Computed values

According to r2SCAN meta-GGA, Ca3Cd(O2)4 in P2 has a net magnetization of 0.00 μ_B/atom.

At the HSE06 hybrid DFT level, Cu2 Sc1 Te4 Y1 in P3m1 shows a formation energy per atom of -1.04 eV atom⁻¹.

According to r2SCAN meta-GGA, the (0001) surface of Al3RhO6 in R3 has a specific surface energy of 1.76 J/m^2.

At the r2SCAN meta-GGA level, Ge1 Nb3 in P4₂/n shows a bulk modulus K of 185 GPa.

At the HSEsol level, Eu1 Ge16 Te31 in P1 shows a D_calc of 5.37 g/cc and a signed distance to the hull of all other phases (positive above) of 55 meV atom⁻¹.

According to r2SCAN meta-GGA, BaGaTh6N4 in P4/mmm has a cell volume per atom of 22.9 Å³ per atom.

At the r2SCAN+rVV10 level, GaAsO4 in P2/c shows a splitting between the lowest and next conduction bands at the conduction band minimum of 1.97 eV, a minimum energy spacing between the highest and second-highest valence bands near the band edge of 0.00 eV, a smallest principal effective mass of holes of 6.13 m_e, a mh* along the heaviest direction of 15.38 m_e, an absolute VBM offset between spin channels of 0.00 eV and a VB1–VB2 splitting at the VBM of 0.05 eV.

At the r2SCAN+rVV10 level, Ca3 Mg1 Se3 Te1 in P4/mmm shows a bulk modulus K of 53 GPa.

According to r2SCAN meta-GGA, quadruple perovskite LaCu₃V₄O₁₂ has a maximum magnetic moment on an individual atom of 0.87 μB, a volume magnetization μ0M of 0.12 T and an absolute value of the spin polarization at EF of 100 %.

According to r2SCAN meta-GGA, In1 Sr5 in Cmcm has a D_calc of 3.13 g/cc, a signed distance to the hull of all other phases (positive above) of 25 meV atom⁻¹, a cohesive energy Ec of 2.10 eV atom⁻¹ and a density of states at the Fermi energy of 0.64 per eV per atom.

At the r2SCAN+rVV10 level, B2 O4 Sr1 in Pbcn shows a formation energy per atom of -2.95 eV atom⁻¹.

At the r2SCAN meta-GGA level, the (20-21) facet of Be3 N3 Ta1 in P-6m2 (remark: may be polar) shows a specific surface energy of 2.35 J/m^2.

According to r2SCAN+rVV10, HgSc2S4 in Fd-3m has a G of 25 GPa and an E-modulus of 67 GPa.

According to HSE06 hybrid DFT, B2 La1 O10 Sc1 Si2 in Pc has a computed band gap of 6.29 eV.

Experimentally, S2 Ti1 (P-3m1) has a volume of 19.14 Å³/atom (diffraction). According to r2SCAN+rVV10, S2 Ti1 in C2/m has a cell volume per atom of 23.9 Å³ per atom.

At the HSE06 hybrid DFT level, Al1 In1 S3 in P6₁ shows a net magnetization of 0.00 μ_B/atom.

According to GGA-PBEsol, TiTaFeCoAs2 in Pmn21 has a net magnetization of 0.00 μ_B/atom.

At the r2SCAN meta-GGA level, As2 Ge1 O7 in P-1 shows a cell volume per atom of 13.0 Å³ per atom.

At the r2SCAN meta-GGA level, Co2 Fe1 Mn1 in P4/mmm shows a formation energy per atom of -0.20 eV atom⁻¹.

Experimentally, Al1 Li1 O4 Si1 (β-eucryptite) has a formation enthalpy of -2115 kJ/mol (298 K). At the r2SCAN meta-GGA level, Al1 Li1 O4 Si1 in I-4 shows a formation energy per atom of -3.00 eV atom⁻¹.

When O2 Si1 (amorphous) is measured, the electronic permittivity is 2.13. At the r2SCAN meta-GGA level, O2 Si1 in C2/m shows a high-frequency dielectric constant ε∞ (r2SCAN) of 2.18.

According to r2SCAN+rVV10, Al1 Cu1 I4 in I-4 has a G of 10 GPa and an E-modulus of 24 GPa.

According to r2SCAN meta-GGA, the (10-11) facet of Ir1 Pd3 Sb4 in P-3m1 has a specific surface energy of 0.79 J/m^2.

In experiments on O6 Sr2 Te1 Zn1 (C2/m), the band gap is 4.14 eV (powder, 298 K, diffuse reflectance). At the HSE06 hybrid DFT level, O6 Sr2 Te1 Zn1 in P2₁/c shows a computed Eg (direct) of 3.50 eV and a computed SOC-corrected band gap of 3.50 eV.

At the r2SCAN, from the Fermi surface level, Al1 Lu1 Pt1 in Pnma shows a directionally averaged Drude plasma energy of 3.91 eV.

According to r2SCAN meta-GGA, ordered LaY₂Ni₂CuSi₅Se₀.₂₅S₀.₇₅ in Pmm2 has an elongation of the Wulff polyhedron of 1.06, a flatness of the Wulff polyhedron of 4.1, an area fraction of the dominant facet family in the Wulff shape of 68 %, an average surface energy of the equilibrium crystal shape of 0.61 J/m^2, a ΔEf (5 nm particle) of -0.867 eV atom⁻¹ and a Wadell sphericity of the Wulff polyhedron of 0.66.

At the r2SCAN meta-GGA level, Na1 Sb1 Sr1 in P-62m shows a net magnetization of 0.00 μ_B/atom.

According to HSE06 hybrid DFT, CaAlO(BO3) in Ccc2 has a computed band gap of 6.59 eV.

According to r2SCAN, against HSE06's band edges, a K dopant on a Ba site (K_{Ba}) in Ba3 O9 Te2 in R-3c has an acceptor ionization energy ΔEA from the valence band edge of 1.09 eV and a distance of the deepest charge transition level from the closer band edge of 1.09 eV.

According to r2SCAN+U, Al8 Mn3 O16 Zn1 in P-4m2 has a formation energy per atom of -3.01 eV atom⁻¹.

At the r2SCAN meta-GGA level, Pt21 Rh3 Y8 in Fm-3m shows a formation energy per atom of -0.99 eV atom⁻¹.

At the r2SCAN meta-GGA level, Ga8SbAs7 in P-42m shows a net magnetization of 0.00 μ_B/atom.